BN [Fmm2], uniaxial strain ε = -2% along [010]
functional: DFT-LDA
remark: without LO-TO splitting
highest optical phonon frequency at Γ: 1380 1/cm
experiment: unstrained BN (hexagonal, AA' stacking, P63/mmc): highest zone-centre phonon 1367 cm⁻¹ (infrared spectroscopy)

low kalsilite (AlKSiO4), -1% isotropic strain within the (0001) plane
functional: DFT (PBEsol)
min. optical phonon freq. at Γ (imag. as negative): 55.27 1/cm
average electronic part of the relative permittivity: 2.494
zero-frequency electronic refractive index (directional average): 1.579
signed birefringence (n_ε − n_ω): -0.001
experiment: unstrained AlKSiO4 (kalsilite, P63): refractive index 1.542 (at 589 nm), size of the birefringence 0.005 (at 589 nm)

AlNb4C3 MAX phase
functional: DFT (PBEsol)
electronic DOS in a window of about ±0.4 eV centered on the Fermi energy: 0.303 states/eV per atom

AlSc2Y3N6 [P2/m]
functional: PET-OMat-S (machine-learned potential)
remark: without LO-TO splitting
highest optical phonon frequency at Γ: 640 1/cm

ordered Sc0.75In0.25N [C2/m], -1.5% isotropic strain within the (001) plane
functional: DFT (PBE)
electron band mass: 0.45 m_e

chalcopyrite ZnSiAs2, -3% isotropic strain within the (001) plane
functional: DFT-LDA
theoretical band gap: 1.00 eV
experiment: unstrained ZnSiAs2 (chalcopyrite, I-42d): band gap 1.7 eV (298 K)

α-Nb2C [Pnma], uniaxial strain ε = +1.6% along [010]
functional: DFT (PBEsol)
electronic DOS in a window of about ±0.4 eV centered on the Fermi energy: 0.483 states/eV per atom
strain energy per atom: 3.696 meV atom⁻¹
uniaxial tensile stress (negative in compression): 5.392 GPa

GaN
functional: PET-MAD-S 1.6 (machine-learned potential)
compression modulus: 189 GPa
experiment: bulk modulus 210 GPa (hexagonal, Voigt average of measured single-crystal stiffnesses)

MgGeN2 [R3m], +1% isotropic strain within the (0001) plane
functional: DFT (PBE)
min. optical phonon freq. at Γ (imag. as negative): 156.9 1/cm

Co9FeMn2 [P4/mmm]
functional: r²SCAN+rVV10
theoretical band gap: 0.00 eV

ordered Sn0.75Si0.25O2 [P2], uniaxial strain ε = +3% along [100]
functional: DFT (PBEsol)
strain energy per atom: 5.494 meV atom⁻¹
uniaxial tensile stress (negative in compression): 5.729 GPa

AlNi2W [Fm-3m], at p = 4 GPa
functional: DFT (PBEsol)
V/N: 12.3 Å^3/atom

Li3SbNi2O6 [C2/c]
functional: DFT (PBE)
maximum local spin moment: 1.534 μ_B
experiment: Li3SbNi2O6 (C2/m): ordered moment 1.62 μB (for Ni, at a low temperature, by neutron diffraction, on a powder)

Pt3Se2Te4 [Cm]
functional: PBE+D3(BJ)
electronic DOS in a window of about ±0.2 eV centered on the Fermi energy: 0.353 states/eV per atom

SrCaRu2O6 [Imm2]
functional: SevenNet-l3i5 (machine-learned potential)
remark: without LO-TO splitting
highest optical phonon frequency at Γ: 560 1/cm

SnNiO2Cl2, freestanding sheet, +0.75% uniaxial strain along the shortest lattice vector
functional: rSCAN
maximum local spin moment: 1.608 μ_B